1. Cu5La [F-43m]: PBEsol bulk modulus 114 GPa
2. rock-salt TaC [Fm-3m]: BLYP (remark: without LO-TO splitting) ω_max(Γ) 498 cm-1
3. Al3Co2Nb3 [P-62m]: HSE06 calculated VBM–CBM gap 0.00 eV
4. In2Ni5Sn [I4/mmm]: r2SCAN average volume per atom 14.0 Å^3/atom
5. Ni4RhTa [F-43m]: PBEsol (remark: without LO-TO splitting) ω_max(Γ) 441 cm-1
6. FeHf3Ir2 [P4/mmm], ε_biax = +1.2% in the (001) plane: PET-OMat-S (machine-learned potential) E(ε) − E(0) 2.610 meV per atom, average in-plane normal stress (+ tensile, − compressive) 2.199 GPa
7. C14H14Cl2N2O4Pt [C2/c], P = 1.5 GPa: r²SCAN+D3(BJ) average volume per atom 9.8 Å^3/atom [experimental value: C14H14Cl2N2O4Pt (C2/c) at ambient pressure: volume = 10.99 Å³/atom (150 K, diffraction)]
8. AlInSe6Zn3 [R3], ε_biax = +1.5% in the (0001) plane: LDA electron band mass 0.12 m_e
9. CoFe6Mn [Pmm2]: PBEsol net magnetic moment μ 2.00 Bohr magnetons per atom
10. BaSrAl2F10 [C2]: r2SCAN calculated VBM–CBM gap 7.76 eV
11. Cu2O4Ti [Fd-3m]: r2SCAN near-Fermi-level density of states (DOS, window half-width ≈ 0.4 eV) 0.591 states/eV per atom, spin polarization P close to the Fermi level -99.56 %, maximum site-projected spin moment 0.654 μB
12. ScPt6Ag [P4/mmm]: r²SCAN+SOC average volume per atom 15.7 Å^3/atom
13. TlNiInF6 [P312]: optB88-vdW net magnetic moment μ 0.22 Bohr magnetons per atom
14. α-silver gallium oxide [R-3m], ε_biax = +0.75% in the (0001) plane: GLLB-SC electron band mass 0.35 m_e
15. boron monosulfide [Fmm2], cell parameters taken from BSe: HSE06 calculated lowest direct bandgap 3.609 eV, median energy of optical excitations 7.676 eV
16. Zr2PtS6 [P-31m], +2% biaxial strain in the (0001) plane, other dimensions held: PET-MAD-S 1.6+D3(BJ) (machine-learned potential) E(ε) − E(0) 7.652 meV per atom, average in-plane normal stress (+ tensile, − compressive) 2.700 GPa